DFT results

crystal, symmetry, experimental value, method, atomic volume [Å^3/atom]
Ba2Yb2Bi2O, I4/mmm, -, r²SCAN+rVV10, 30.4
orthorhombic RbFeOBr₂, Pbcm, -, r²SCAN+rVV10, 25.6
double perovskite La₂FeCrO₆, P2₁/c, -, r²SCAN+U, 12.0
trigonal copper palladium chloride (Cu₂PdCl₆), P-31m, -, r2SCAN meta-GGA, 19.3
Eu2PCl, R-3m, -, r²SCAN+rVV10, 26.5
red mercuric iodide, -, volume 39.46 Å³/atom (diffraction), r²SCAN+D4, 41.3
hexagonal cesium molybdenum chloride (CsMoCl₃), P-6m2, -, r²SCAN+rVV10, 26.4
triclinic Cs₁₈Cu₅O₆Te₆, P1, -, r2SCAN meta-GGA, 41.1
LiPd2AlO6, C2/m, -, r²SCAN+rVV10, 10.8
tetragonal potassium iron oxide (KFeO₃), P4mm, -, r2SCAN meta-GGA, 12.8
Na8Sr3MgNi4F24, P1, -, r²SCAN+U, 12.6
tetragonal intermetallic ScTiPb, I4/mmm, -, DFT (PBE), 22.6
cubic intermetallic Hf₆Rh₇Al₁₆, Fm-3m, -, r2SCAN meta-GGA, 15.7
rhombohedral TaSCl, R3m, -, r²SCAN+rVV10, 19.1
tetragonal strontium gadolinium nickel oxide (SrGdNiO₄), I4mm, -, r2SCAN meta-GGA, 12.2
AlTiBO5, P21, -, r2SCAN meta-GGA, 8.9
tetragonal beryllium rhenium nitride (Be₄ReN₅), I-4, -, r2SCAN meta-GGA, 8.7
trigonal intermetallic Ru₂Rh₃, P-3m1, -, r2SCAN meta-GGA, 13.7
Lu4Cu3ZnO12, Pm, -, r2SCAN meta-GGA, 11.7
CsCuSe, P4/nmm, -, r2SCAN meta-GGA, 27.4
tetragonal cesium nickel aluminum oxide (Cs₂NiAlO₄), I-4, -, r²SCAN+U, 17.3
NbBi, P4/nmm, -, r2SCAN meta-GGA, 25.1
Rb3NiO4, I-42m, -, r2SCAN meta-GGA, 20.3
ilmenite-type NiMnO₃, R-3, -, r2SCAN meta-GGA, 9.3